First-principles data

Q: What does HSE06+BSE give for ordered Sc₀.₂₅Ga₀.₂₅Al₀.₅N (P3m1, trigonal) (-1% uniaxial strain along [0001])?
A: The exciton binding energy (lowest direct state) is 0.348 eV, the lowest bright exciton energy is 3.975 eV and the BSE refractive index at 589 nm is 2.440.

Q: What does DFT (r2SCAN) give for alpha-Ti (+1.5% biaxial strain in the (10-10) plane)?
A: The electron-phonon interaction constant lambda is 0.575 and the electron MFP at 300 K is 2.752 nm.
When unstrained Ti (hcp, P63/mmc) is measured, the electron–phonon coupling constant is 0.38.

Q: What does TASK give for SnGe2SiS8 (P-4)?
A: The calculated smallest direct gap is 3.349 eV.

Task: estimate the hybrid DFT (HSE06) result for Al₃BN₂P₂ (P3m1, trigonal).
Answer: bulk modulus B_0 148 GPa

Task: estimate the hybrid DFT (HSE06) result for HfZrMoAu (F4̄3m, cubic).
Answer: heat of formation -0.2 eV per atom

Q: What does hybrid DFT (HSE06) give for Pt₅PdSi₃ (Amm2, orthorhombic) (remark: doubtful: it includes the strain energy of another functional's geometry)?
A: The heat of formation is -0.8 eV per atom.

Q: What does MACE-MPA-0 (machine-learned potential) give for Ti4IrRh (P4/mmm)?
A: The heat of formation is -0.7 eV per atom.

Q: What does hybrid DFT (HSE06) give for ordered Ba₀.₅Ca₀.₅AgAs (C2/m, monoclinic)?
A: The calculated electronic band gap is 0.5 eV.

Task: estimate the DFT (PBEsol) result for ZnTa2O6 (P42/mnm) (+3% uniaxial strain along [001], other dimensions held).
Answer: strain energy per atom 11.47 meV/atom and axial stress under uniaxial loading (tensile positive) 10.38 GPa

Q: What does DFT (PBEsol) give for ordered Sr₀.₅Ba₀.₅Br (R3̄m, rhombohedral)?
A: The elastic Debye temperature θ_D is 108.0 K.

Task: estimate the hybrid DFT (HSE06) result for Sr₃Ga₂O₆ (I4/mmm, tetragonal).
Answer: calculated smallest direct gap 3.590 eV

Task: estimate the DFT (r2SCAN) result for CoAu₂AgIn (P3m1, trigonal).
Answer: atomic volume 19 Å3/atom

Task: estimate the DFT-LDA result for Cr₂PtAu₅ (I4/mmm, tetragonal).
Answer: net magnetic moment μ 1.1 μB/atom

Q: What does DFT-LDA give for V₂S₅ (P2₁/m, monoclinic) (-0.5% biaxial strain in the (001) plane)?
A: The atomic volume is 19 Å3/atom.

Q: What does DFT-LDA give for TiNbGa₂ (P4/mmm, tetragonal)?
A: The density of states N(E) averaged over approximately E_F ± 0.2 eV is 0.521 states/eV per atom and the avg. Fermi velocity v_F is 4.970 10⁵ m/s.

Task: estimate the HSE12 result for 2H-ScCuO₂ (-1% uniaxial strain along [1-100]).
Answer: calculated smallest direct gap 4.198 eV
Experimentally, unstrained ScCuO2 (3-layer polytype, R-3m) has an optical gap of 3.88 eV (powder, UV-vis absorption spectra).